First-principles data

| formula | space group | system | functional | remark | result | experiment |
|---|---|---|---|---|---|---|
| TiNiSi4 | R-3m | -0.75% strain applied along the [11-20] axis | PET-OMat-S (machine-learned potential) | - | volume 14.8 Å³ per atom | - |
| MgPSe | Pmn21 | - | r²SCAN | - | formation energy -0.53 eV per atom | - |
| Lu3ScB8 | P6/mmm | - | GGA-PBEsol | - | density of states within about 0.4 eV of the Fermi level 0.288 states/eV per atom; shear modulus (Hill average) 188.2 GPa; Young's modulus (Hill average) 424.5 GPa; elastic constant C11 464.4 GPa; elastic constant C12 47.56 GPa; elastic constant C13 81.77 GPa | - |
| Y5AlSb6 | R3 | - | MACE-MPA-0 (machine-learned potential) | - | shear modulus (Hill average) 16.85 GPa; Young's modulus (Hill average) 45.35 GPa; elastic constant C11 81.13 GPa; elastic constant C12 57.40 GPa; elastic constant C13 16.49 GPa; elastic constant C33 99.76 GPa | - |
| ordered In0.5Al0.5Sb | R3m | - | DD-r2SCANH | - | calculated band gap 1.10 eV | - |
| Sb2Al3As5 | I-4m2 | at a pressure of 3 GPa | GAM | - | volume 26.3 Å³ per atom | - |
| IrRuCuAl | F-43m | - | MACE-MPA-0 (machine-learned potential) | - | shear modulus (Hill average) 95.75 GPa; Young's modulus (Hill average) 249.4 GPa; elastic constant C11 303.3 GPa; elastic constant C12 163.7 GPa; elastic constant C44 118.3 GPa; Poisson's ratio (Hill average) 0.302 | - |
| Ag2CdSiSe4 | I-42m | +0.5% uniaxial strain along [001] | r²SCAN | - | energy relative to the unstrained cell 0.061 meV/atom; uniaxial stress, positive in tension 0.151 GPa | - |
| K2LaYO4 | P2/m | strained +2.25% in shear between [010] and [001] | r²SCAN | - | calculated smallest direct gap 4.042 eV | - |
| WRu2In | P4/mmm | - | PET-OMat-S (machine-learned potential) | - | formation energy 0.03 eV per atom | - |
| LiAlTe2 | P-3m1 | - | r²SCAN | - | electron effective mass 0.29 electron masses | - |
| MgHgSi2P4 | I-4 | - | GGA-PBEsol | - | elastic constant C33 102.3 GPa; elastic constant C44 50.22 GPa; Poisson's ratio (Hill average) 0.301; longitudinal speed of sound in a polycrystal 5.683 km/s; transverse speed of sound in a polycrystal 3.034 km/s; elastic Debye temperature 366.9 K | - |
| HgAsOSe | C2 | - | WC | - | electron effective mass 0.50 electron masses | - |
| AgMg3Zn2 | Amm2 | - | PBEsol+D3(BJ) | - | density of states within about 0.2 eV of the Fermi level 0.233 states/eV per atom | - |
| NaAl2S3I | Cm | (001) in-plane biaxial strain of -2.25%, no out-of-plane cell relaxation | r²SCAN | - | mean distance to the nearest neighbour 2.344 Å; shortest distance from Na to its first shell of neighbours 2.694 Å; longest distance from Na to its first shell of neighbours 2.755 Å | - |
| Mg2EuAs2 | P-3m1 | - | HSE | - | largest spin moment on one atom 6.969 μB | - |
| Hf2NbC2N | I4mm | - | HSE | - | density of states within about 0.2 eV of the Fermi level 0.235 states/eV per atom | - |
| TiRhZn | P-3m1 | - | HSE | - | calculated band gap 0.00 eV | - |
| Ge | Ia-3 | - | r²SCAN | - | density 5.706 g/cm³; mean distance to the nearest neighbour 2.428 Å; lattice constant a 6.967 Å; mean distance from Ge to its 4 nearest neighbours 2.489 Å | density = 5.846 g/cm³ (δ, cubic, metastable, decompressed from high pressure), a = 6.932 Å |
| Lu4NO3 | Pm-3m | - | HSE | - | density of states within about 0.2 eV of the Fermi level 0.228 states/eV per atom; shear modulus (Hill average) 105.2 GPa; Young's modulus (Hill average) 260.7 GPa; elastic constant C11 362.1 GPa; elastic constant C12 68.36 GPa; elastic constant C44 84.00 GPa | - |
| CdLa2 | Cmcm | - | rev-vdW-DF2 | - | volume 33.0 Å³ per atom | - |
| CsRbAl2S4 | C2 | -3% uniaxial strain along [010], other dimensions held | N12-SX | - | calculated smallest direct gap 4.670 eV | - |
| ordered InAs0.75Sb0.25 | P-4m2 | - | r²SCAN | without LO-TO splitting | highest zone-center phonon 216 cm⁻¹ | - |
| TiIrBi | F-43m | - | GGA-PBEsol | doubtful | static dielectric constant 30.3 | - |
| Al4AsSbBi2 | P2/m | - | r²SCAN | - | formation energy 0.06 eV per atom | - |
| Li2InAlSe4 | I-4 | - | DD-RSH-CAM | - | calculated smallest direct gap 3.825 eV | - |
| La3Al | Pm-3m | - | HSE12s | - | density of states within about 0.2 eV of the Fermi level 1.072 states/eV per atom; mean Fermi velocity 4.141 10⁵ m/s | - |
| GaAl5Sb6 | Pmm2 | - | r²SCAN | - | shear modulus (Hill average) 32.78 GPa; Young's modulus (Hill average) 82.19 GPa; Poisson's ratio (Hill average) 0.254; Vickers hardness (empirical estimate) 4.950 GPa; longitudinal speed of sound in a polycrystal 4.753 km/s | - |
| KAcSeTe | R3m | - | BEEF-vdW | - | lowest optical phonon at the zone centre (negative if imaginary) 76.70 cm⁻¹ | - |
| NaAsH2 | Cm | - | DFT-LDA | - | formation energy -0.24 eV per atom | - |
| CdGe3I8 | R-3m | - | rVV10 | - | volume 36.7 Å³ per atom | - |
| CdCuOS | P4/nmm | (100) plane strained biaxially by +1.5% | HSE03 | - | density of states within about 0.2 eV of the Fermi level 0.169 states/eV per atom; energy relative to the unstrained cell 1.986 meV/atom; mean in-plane stress, positive in tension 1.154 GPa | - |